MgCd2Zn2O5 (I-4m2); DD-RSH-CAM; calculated width of the largest electronic gap close to E_F: 3.080 eV; calculated ε(lowest unoccupied) − ε(highest occupied): 3.080 eV
KNaTiF6 (potassium sodium titanium fluoride) (P312, trigonal), neutral Ti_i, 27 atoms/cell; HSE06; calculated width of the largest electronic gap close to E_F: 3.435 eV; calculated ε(lowest unoccupied) − ε(highest occupied): 2.145 eV; total spin magnetic moment of the cell: 2 μ_B; max. atomic spin moment m_s: 0.779 μ_B
AgGaSSe (I2_12_12_1, orthorhombic); PBEsol; calculated width of the largest electronic gap close to E_F: 0.623 eV; calculated ε(lowest unoccupied) − ε(highest occupied): 0.623 eV [observed: AgGaSSe (alloy, I-42d): band gap = 2.33 eV (nanostructure, UV-vis absorption edge extrapolation)]
FrAg3S2 (P-3m1), P substituting for S, 1 in 12; HSE06 (remark: doubtful: a hybrid seldom loses a moment, so this one has probably kept a false state from its start); calculated width of the largest electronic gap close to E_F: 2.623 eV; calculated ε(lowest unoccupied) − ε(highest occupied): 0.000 eV; total spin magnetic moment of the cell: 0.000 μ_B; max. atomic spin moment m_s: 0.000 μ_B
InGa2P3 (R3), neutral In-on-Ga antisite (site 1 of 2), 24-atom cell; DD-RSH-CAM; calculated width of the largest electronic gap close to E_F: 1.724 eV; calculated ε(lowest unoccupied) − ε(highest occupied): 1.724 eV
CdGeN2 (I-42d), Zn substituting for Cd, 1 in 10; HSE06; calculated width of the largest electronic gap close to E_F: 2.151 eV; calculated ε(lowest unoccupied) − ε(highest occupied): 2.151 eV
InGa3Al2As6 (indium gallium aluminum arsenide) (P1, triclinic); TASK; calculated width of the largest electronic gap close to E_F: 1.413 eV; calculated ε(lowest unoccupied) − ε(highest occupied): 1.413 eV
Ca2LaTaO6 (calcium lanthanum tantalum oxide) (R-3, rhombohedral); HSE06; calculated width of the largest electronic gap close to E_F: 5.376 eV; calculated ε(lowest unoccupied) − ε(highest occupied): 5.376 eV
palmierite-type Ba3Nb2O8 (R-3m), S substituting for O (5-fold site), 12.5% S; DD-r2SCANH; calculated width of the largest electronic gap close to E_F: 6.226 eV; calculated ε(lowest unoccupied) − ε(highest occupied): 6.226 eV
InAlP2 (indium aluminum phosphide) (Cm, monoclinic); HISS+SOC; calculated width of the largest electronic gap close to E_F: 2.480 eV; calculated ε(lowest unoccupied) − ε(highest occupied): 2.480 eV [observed: Al0.5In0.5P (alloy, F-43m): smallest direct gap = 2.69 eV (film, 5 K)]
KYTe2 (potassium yttrium telluride) (R-3m, rhombohedral), I_Te, 1/14 substitution; HSE06; calculated width of the largest electronic gap close to E_F: 2.088 eV; calculated ε(lowest unoccupied) − ε(highest occupied): 0.000 eV
selenium dioxide (Pmc2_1, orthorhombic); CAM-B3LYP; calculated width of the largest electronic gap close to E_F: 7.828 eV; calculated ε(lowest unoccupied) − ε(highest occupied): 7.828 eV
Pb7S3Se2Te2 (P1), Sb substituting for Se (site 2 of 2), 1 in 4; HSE06; calculated width of the largest electronic gap close to E_F: 0.547 eV; calculated ε(lowest unoccupied) − ε(highest occupied): 0.000 eV
NaAuPbTe2 (sodium gold lead telluride) (P-1, triclinic), neutral V_Te, 30 atoms/cell; HSE06; calculated width of the largest electronic gap close to E_F: 1.291 eV; calculated ε(lowest unoccupied) − ε(highest occupied): 1.291 eV
silver tetracyanoborate (P-43m, cubic); DD-RSH-CAM; calculated width of the largest electronic gap close to E_F: 9.163 eV; calculated ε(lowest unoccupied) − ε(highest occupied): 9.163 eV
silver thioarsenate (I-42m, tetragonal), Sn_As, 1/5 substitution; optPBE-vdW; calculated width of the largest electronic gap close to E_F: 0.208 eV; calculated ε(lowest unoccupied) − ε(highest occupied): 0.000 eV
GeSi7 (I-42m, tetragonal); AM05; calculated width of the largest electronic gap close to E_F: 0.423 eV; calculated ε(lowest unoccupied) − ε(highest occupied): 0.423 eV
Cd8S3Se3Te2 (Pm, monoclinic), neutral V_S (site 1 of 2), 32 atoms/cell; r2SCANh; calculated width of the largest electronic gap close to E_F: 1.883 eV; calculated ε(lowest unoccupied) − ε(highest occupied): 1.883 eV
Ge4SSe3, B_Ge (site 3 of 4) in a sheet, 1/16 substitution; HISS (remark: doubtful); calculated width of the largest electronic gap close to E_F: 0.562 eV; total spin magnetic moment of the cell: 1 μ_B
MgCd3STe3 (R3m, rhombohedral); r2SCAN+D3(BJ); calculated width of the largest electronic gap close to E_F: 0.960 eV; calculated ε(lowest unoccupied) − ε(highest occupied): 0.960 eV
stibnite Sb2S3 (Pnma), As substituting for S (3-fold site), 1 in 24; HSE06+D3(BJ); calculated width of the largest electronic gap close to E_F: 1.431 eV; calculated ε(lowest unoccupied) − ε(highest occupied): 0.000 eV [observed: undoped Sb2S3 (orthorhombic stibnite, Pnma): band gap = 1.7 eV (single crystal, optical absorption)]
Ca2BiTaO6 (R-3), neutral O interstitial, 30-atom cell; DD-r2SCANH (remark: doubtful: the cells may differ in a second way, such as a distortion that only some of them made, so their differences needn't come from the stated change); calculated width of the largest electronic gap close to E_F: 4.548 eV; calculated ε(lowest unoccupied) − ε(highest occupied): 4.548 eV
AgHg2AlTe4 (silver mercury aluminum telluride) (I-42m, tetragonal), Zn_Hg, 1/8 substitution; sX-LDA; calculated width of the largest electronic gap close to E_F: 0.796 eV; calculated ε(lowest unoccupied) − ε(highest occupied): 0.796 eV
Y2LuScO6 (yttrium lutetium scandium oxide) (P-6m2, hexagonal), neutral V_Y, 30 atoms/cell; HSE06; calculated width of the largest electronic gap close to E_F: 3.385 eV; calculated ε(lowest unoccupied) − ε(highest occupied): 0.000 eV; total spin magnetic moment of the cell: 3 μ_B; max. atomic spin moment m_s: 0.654 μ_B